First-principles data

Crystal; Space group; System; experimental value; Method; Remark; Cell volume per atom [Å^3/atom]
MnP-type iron monoarsenide; -; 5 GPa; FeAs (Pnma) at ambient pressure: volume 13.81 Å³/atom (diffraction); DFT (PBE); -; 13.1
Sr2Mn2O5; Pbam; no spin; Sr2Mn2O5 (Pbam): volume 12.58 Å³/atom (diffraction); DFT (PBEsol); -; 11.7
CuPt-ordered Ga₂PAs; -; (0001)-plane biaxial strain: -1%; -; MACE-MPA-0 (machine-learned potential); -; 21.9
Hf2ZrGeSi2N8; C2; +1% uniaxial strain along [010]; -; PET-OMAD-S (machine-learned potential); -; 11.9
InSc₅N₆; C2/m; (001)-plane biaxial strain: +0.8%; -; DFT (PBE); -; 11.9
rock-salt LaP; Fm-3m; +3% biaxial strain in the (001) plane; unstrained LaP (Fm-3m): volume 27.18 Å³/atom (diffraction); DFT (PBEsol); -; 28.1
Zn₂CdSTe₂; Cm; -; -; Stillinger-Weber (force field); -; 26.9
Ta₂VTi₂C₅; R-3m; -; -; r2SCAN meta-GGA; -; 10.3
Sn₂Ge₃Si₇; Cm; uniaxially strained by -1.5% along [001]; -; PET-MAD-S 1.6 (machine-learned potential); -; 22.7
EuSr; Cmmm; -; -; r2SCAN meta-GGA; -; 49.8
alpha-elemental tin; -; -; volume 34.19 Å³/atom (diffraction); vdW-DF2; -; 41.6
GaBAsSb; R3m; -; -; PET-OMat-S (machine-learned potential); -; 20.5
HfTaN2; P4/mmm; -; -; MACE-MPA-0 (machine-learned potential); -; 11.3
Pb3HgS2Te2; P4/mmm; -; -; DFT (PBE); -; 30.6
WSiC₂; P3m1; (0001)-plane biaxial strain: +1.5%; -; MACE-MPA-0 (machine-learned potential); -; 11.7
InN; P-6m2; -; InN (P63mc): volume 15.39 Å³/atom (diffraction); GFN1-xTB (tight binding); -; 15.2
In3GaSe3S; P3m1; +0.8% uniaxial strain along [11-20]; -; PBE+D3(BJ); -; 27.3
Ni₁₃Nd₃B₂; P6/mmm; -; volume 13.14 Å³/atom (diffraction); DFT (PBE); -; 13.2
Zn₂AsI; P-6m2; -; -; DFT (PBE); -; 23.2
BAlAs₂; P-4m2; -; -; DFT (PBEsol); -; 18.0
hafnium dioxide (HfO₂); P6₂22; -; HfO2 (P21/c): volume 11.53 Å³/atom (diffraction); DFT (PBE); -; 24.5
InBPAs; R3m; -; -; r2SCAN+rVV10; -; 18.2
lanthanum monoarsenide (LaAs); F-43m; -; LaAs (Fm-3m): volume 28.72 Å³/atom (diffraction); RPBE; -; 40.6
Al₂GaAs₃; P3m1; -; -; DFT (PBEsol); -; 22.8
RuV₂CoO₆; R3; -; -; r2SCAN meta-GGA; doubtful; 9.9
cadmium(II) sulfide (CdS); P6₃mc; -; CdS (F-43m): volume 24.81 Å³/atom (diffraction); r2SCAN meta-GGA; -; 25.4
bixbyite indium sesquioxide; Ia-3; -; volume 12.94 Å³/atom (diffraction); PET-OMat-S+D3(BJ) (machine-learned potential); -; 13.4
NbSi₃C₄; P3m1; -; -; PET-OMAD-S (machine-learned potential); -; 11.3
TiHfSr₂O₆; Pmm2; -; -; DFT (PBEsol); -; 12.9
NbZrHfN₃; P-3m1; -; -; PET-OMat-S (machine-learned potential); -; 11.6
lanthanum disilicide (LaSi₂); P6/mmm; -; -; PET-OMat-S (machine-learned potential); -; 21.6
In₃PAs₂; P3m1; (0001)-plane biaxial strain: +1.5%; -; GFN1-xTB (tight binding); -; 28.0